DFT results

tetragonal hafnium zirconium carbide HfZr4C4 [I4/m] by PET-MAD-S 1.6 (machine-learned potential) (remark: without LO-TO splitting) → highest zone-center phonon 619 cm⁻¹
Sr2HfTe4 [Pbam] by HSE12s → calculated band gap 1.01 eV
monoclinic indium germanate, Cr-on-Ge substitution, 1 out of 8 by B1WC (remark: doubtful) → calculated widest gap near the Fermi level 2.347 eV; vs experiment: undoped In2Ge2O7 (C2/m): band gap 4.43 eV
tetragonal intermetallic Ta4Ir5 [I4/mmm] by MACE-MPA-0 (machine-learned potential) → formation energy -0.57 eV per atom
orthorhombic In2Ga6AsP3Sb4 [Fmm2] by r2SCAN → formation energy -0.29 eV per atom
SrMnSi [P4/nmm] by N12 → magnetic moment 0.61 μB per atom
orthorhombic TlO4Br [Pnma] by r2SCAN → lattice constant a 9.187 Å, lattice constant b 6.044 Å, lattice constant c 7.638 Å, density 5.455 g/cm³, mean distance to the nearest neighbour 1.847 Å, shortest distance between two atoms 1.630 Å
tetragonal platinum selenide Pt3Se4 [I4_1/amd], Cu-on-Pt substitution (6-fold site), 1 out of 12 by HISS → density of states within about 0.4 eV of the Fermi level 0.266 states/eV per atom
orthorhombic rubidium phosphide Rb2P3 [Fmmm], neutral P vacancy (site 1 of 2), 30 atoms per supercell by r2SCAN → mean outward shift of the defect site's first shell of neighbours -0.726 Å, largest shift of a host atom 0.816 Å
orthorhombic intermetallic Sr2Bi3(001) surface [Pnna], film 9.9 angstroms in thickness by r2SCAN+rVV10 → work function 3.21 eV
Hf6HgBiPb [P-6] by HSE06 → calculated band gap 0.00 eV
cubic zinc telluride [F-43m], Rh-on-Zn substitution, 1 out of 16 by rMS-RPBEl → net spin moment of the cell 3.003 μB, largest spin moment on one atom 1.480 μB
orthorhombic YAgSeTe [Cmm2], neutral Ag vacancy, 32 atoms per supercell by r2SCAN → calculated widest gap near the Fermi level 1.008 eV, calculated gap between filled and empty levels 0.000 eV
TaIr, (101) film, about 11 Å thick ({210} on the underlying cubic axes), with Pd for the outermost Ir by LDA+SOC → work function 4.85 eV
monoclinic NbNi2Te2Se [P2_1/m], freestanding sheet, 2 ML by r2SCAN+D3(BJ) → cleavage energy 0.48 J/m²
tetragonal intermetallic VPtGa [I4mm], neutral Pt on the Ga site, 27 atoms per supercell by HSE06 → density of states within about 0.4 eV of the Fermi level 0.297 states/eV per atom
rhombohedral gallium fluoride [R-3m] by PBEsol (remark: doubtful: two programs disagree under PBEsol) → volume 13.5 Å³ per atom; vs experiment: GaF3 (R-3c): volume 11.77 Å³/atom (293 K, diffraction)
La2Pd5Si2 [P4/mmm], neutral La vacancy (12-fold site), 36-atom cell, from the pure elements by HSE06 (remark: doubtful: it includes the strain energy of another functional's geometry) → formation energy 4.35 eV
1T-palladium disulfide [P-3m1] by HSE06+D3(BJ) → density of states within about 0.4 eV of the Fermi level 0.189 states/eV per atom
tetragonal intermetallic MgAuZn2 [I4/mmm] by PBEsol → density of states within about 0.4 eV of the Fermi level 0.237 states/eV per atom
orthorhombic W2SSe3 [Imm2] by r2SCAN+D3(BJ) → lattice constant a 3.264 Å, lattice constant b 25.94 Å, lattice constant c 5.647 Å
orthorhombic intermetallic V11Fe(001) surface [Immm], film 18.6 angstroms in thickness by HISS (remark: doubtful: it includes the strain energy of another functional's geometry) → surface energy 2.86 J/m²
rhombohedral RhTe6I3 [R-3c], Ni-on-Rh substitution, 1 out of 4 by r2SCAN+rVV10 → lattice constant a 15.47 Å, lattice constant c 9.984 Å, mean distance from the doped site to its 6 nearest neighbours 2.712 Å, change in volume per atom -0.324 %
rhombohedral manganese indium tin oxide MnIn2SnO6 [R-3], neutral In vacancy, 30 atoms per supercell by r2SCAN (remark: not the ground state) → density of states within about 0.4 eV of the Fermi level 0.029 states/eV per atom, spin polarisation near the Fermi level 99.66 %, net spin moment of the cell 12 μB, largest spin moment on one atom 4.473 μB